First-principles data

Experiment gives unstrained CdTe (F-43m) a highest zone-centre phonon of 141 cm⁻¹ (Raman scattering). Within r2SCAN meta-GGA, zinc-blende CdTe (F-43m) (+1% biaxial strain in the (111) plane) (remark: without LO-TO splitting) is found to have a highest zone-center phonon frequency of 135 cm-1.

Within DFT (PBE), Hf4CN3 (R-3m, #166) (+3% uniaxial strain along [0001]) is found to have a density of states within about 0.2 eV of the Fermi level of 0.268 states/eV per atom.

When Rh (Fm-3m) is measured, the shear modulus is 150 GPa (298 K), the Young's modulus is 370 GPa, the C11 is 413 GPa (single crystal) and the C12 is 194 GPa (single crystal). Within DFT (PBEsol), Rh (Fm-3m) is found to have a density of states within about 0.2 eV of the Fermi level of 1.286 states/eV per atom, a mean Fermi velocity of 6.146 10⁵ m/s, a shear modulus (Hill average) of 170.6 GPa, a Young's modulus (Hill average) of 428.1 GPa, an elastic constant C11 of 461.2 GPa and an elastic constant C12 of 205.9 GPa.

Within DFT (PBEsol), ZnCoSiO4 (Imma, #74) (+2% biaxial strain in the (100) plane, other dimensions held) is found to have a largest spin moment on one atom of 2.506 μB, an energy relative to the unstrained cell of 9.899 meV/atom and a mean in-plane stress, positive in tension of 8.072 GPa.

Within EAM (force field), Fe8Mo3Ti (P3m1, #156) is found to have a bulk modulus of 204 GPa.

MoNbN2 (P-3m1, #164) (-1.5% uniaxial strain along [0001]) was studied in r2SCAN meta-GGA, where its lattice constant a equals 2.901 Å, its lattice constant c equals 5.667 Å, its density equals 8.719 g/cm³, its mean distance to the nearest neighbour equals 2.186 Å, its shortest distance from Nb to its first shell of neighbours equals 2.210 Å and its longest distance from Nb to its first shell of neighbours equals 2.210 Å.

cubic cesium lead bromide was studied in HSE06@PBE, where its theoretical smallest direct gap equals 1.980 eV.

Within DFT (PBE), Zn3Ga2O6 (R3m) (+2% biaxial strain in the (0001) plane, other dimensions held) is found to have a mean distance to the nearest neighbour of 2.009 Å, a shortest distance from Ga to its first shell of neighbours of 1.907 Å and a longest distance from Ga to its first shell of neighbours of 2.136 Å.

Within DFT (PBEsol), ordered Hf0.5Ti0.5GeO4 (Pm, #6) (+1.6% uniaxial strain along [010]) (remark: doubtful) is found to have a mean electron effective mass of 5.09 m_e.

ordered Cd0.2Hg0.8S (I-4m2, #119) was studied in RPBE (remark: doubtful: it includes the strain energy of another functional's geometry), where its formation energy equals -0.07 eV/atom.

HfTiMoN3 (P3m1) was studied in WC, where its volume equals 10.3 Å³/atom.

Within WC, ordered TlCl0.5I0.5 (Amm2, #38) is found to have a theoretical band gap of 1.44 eV.

ordered VW0.5Mo0.5 (Fm-3m, #225) was studied in DFT (PBE), where its volume equals 14.6 Å³/atom.

Within DFT-LDA, SnSi5C6 (P3m1, #156) (+2.4% uniaxial strain along [0001]) is found to have a mean electron effective mass of 0.44 m_e.

Within WC, a two-dimensional crystal of SnO (tin monoxide) (+0.5% uniaxial strain along a shortest lattice vector) is found to have an electron affinity of 2.30 eV.

Si15C (Amm2, #38) was studied in SevenNet-0 (machine-learned potential), where its lowest optical phonon at the zone centre (negative if imaginary) equals 123.7 cm⁻¹.